crystal & space group & case & theory & remark & result & experiment \\
\hline
Be3ZnS2Te2 & R3m & - & vdW-DF-cx & - & theoretical E_g 1.93 eV & - \\
epsilon-TiH2 & I4/mmm & (1 0 1) surface plane, 7.6 Å thin film & DFT (LDA) & - & theoretical E_g 0.00 eV & bulk TiH2 (Fm-3m): band gap = 0 eV (metallic, no gap) \\
monoclinic NaOH & - & (0 1 0) surface plane, 8.4 Å thin film & r2SCAN+D4 & - & electron affinity χ 1.18 eV & - \\
GaTe & R3m & freestanding sheet, number of layers: 2 & HSE06@PBE & - & theoretical E_g 1.38 eV & GaTe (C2/m): band gap = 1.67 eV (nanostructure, 4 layers, room-temperature photoluminescence peak) \\
chalcopyrite MgSiAs2 & - & (1 1 0) surface plane, 8.4 Å thin film & DFT-PBEsol & - & theoretical E_g (direct) 0.872 eV & bulk MgSiAs2 (I-42d): band gap = 1.83 eV \\
GaAl2P2N & Imm2 & (1 0 0) surface plane, 9.0 Å thin film & PBE0@PBE & - & ionization potential (IP) 6.09 eV & - \\
AgAl6 & C2/m & - & DFT (LDA) & - & electronic DOS in a window of about ±0.4 eV centered on the Fermi energy 0.381 states/eV per atom & - \\
SnPt2S2Se4 & C2 & sheet, 2 layers & r2SCAN+D3(BJ) & - & theoretical E_g 1.48 eV & - \\
Ta2S5 & Pmmn & (0 1 0) surface plane, 7.3 Å thin film & DFT-PBEsol & - & nearest-neighbor distance averaged over all atoms 2.272 Å; geometric slab thickness excluding atomic radii 5.799 Å; shortest interatomic distance d_min 2.176 Å & - \\
AuInTe2 & P3m1 & - & DFT-PBE & without LO-TO splitting & highest optical phonon frequency at Γ 161 cm⁻¹ & - \\
chalcopyrite-type ZnGeP2 & - & - & DFT-PBE & doubtful & electron band mass 0.22 m0 & - \\
As4P3Br3 & - & neutral P vacancy (site 2 of 3) in a sheet, 30-atom cell & DFT-HSE06 & doubtful & theoretical maximum gap around the Fermi energy 0.778 eV & - \\